DFT results

formula & space group & case & measured & theory & remark & result \\
\hline
β-trilithium antimonide & - & - & Li3Sb (Fm-3m): smallest direct gap 3.1 eV (film, optical) & r²SCANh & - & calculated smallest direct gap 3.549 eV \\
C$_2$MoSi & P3m1, no. 156 & - & - & LDA & doubtful: it includes the strain energy of another functional's geometry & energy of formation 0.26 eV per atom \\
fergusonite YNbO4 & C2/c & - & a = 7.645, b = 10.999, c = 5.317 Å (structure refinement by Weitzel & Schröcke, on the paper's own axes), density 5.52 g/cm³ & GGA-PBEsol & - & lattice constant a 6.998 Å; lattice constant b 10.91 Å; lattice constant c 5.057 Å; density 5.632 g/cm³; mean distance to the nearest neighbour 1.951 Å; β of the conventional cell 131.3 ° \\
ordered Ge$_{0.5}$Si$_{2.5}$N$_4$ & Pm, no. 6 & uniaxial [001] strain of -1.2% & - & HSE06@PBE & - & calculated smallest direct gap 5.810 eV \\
LaO$_8$Sb$_3$ & Cm, no. 8 & fixed LaBi$_3$O$_8$ cell & - & LDA & - & mean electron mass 1.51 electron masses \\
PbSnO$_3$ (lead metastannate) & R32, no. 155 & - & - & GGA-PBE & - & energy of formation -1.32 eV per atom \\
Cd$_4$S$_2$SeTe & P3m1, no. 156 & ordered P3m1 structure with 30% unlike-atom pairs & - & r²SCAN+D3(BJ) & doubtful: it includes the strain energy of another functional's geometry & energy of formation -0.69 eV per atom \\
Li$_2$PPbSb & P4mm, no. 99 & fixed Li$_2$PbPAs cell & - & GGA-PBE & doubtful & density of states within about 0.2 eV of the Fermi level 0.388 states/eV per atom \\